First-principles data

At the DFT-HSE06 level, KCaCO3F [P-6m2] shows a calculated band gap E_g of 6.1 eV.
According to revPBE0, MgY2F8 (magnesium yttrium fluoride) [C2/m] (-1.5% uniaxial deformation along [010]) has a calculated band gap E_g of 10.5 eV.
According to DFT-HSE06, MgZn2SeTe2 [Imm2] (with the lattice vectors of CdZn2SeTe2) has a calculated band gap E_g of 2.4 eV.
At the B3PW91 level, AgAlSe2 (silver aluminum selenide) [P-4m2] shows a calculated band gap E_g of 2.0 eV. In experiments on AgAlSe2 (I-42d), the band gap is 2.5 eV.
At the GW (G₀W₀@PBE) level, PdSi [Pm-3m] shows a calculated band gap E_g of 0.0 eV. Measurements on PdSi (B31, Pnma) find a band gap of 0 eV (a metal, no gap).
According to DFT-HSE06, BaNi2Ge2O7 [I4/mmm] (remark: not the ground state) has a calculated band gap E_g of 1.8 eV.
According to r²SCAN+SOC, Ga2InNSb2 [Imm2] has a calculated band gap E_g of 0.0 eV.
According to TASK, ordered CdS0.25Se0.75 [P-43m] has a calculated band gap E_g of 2.1 eV.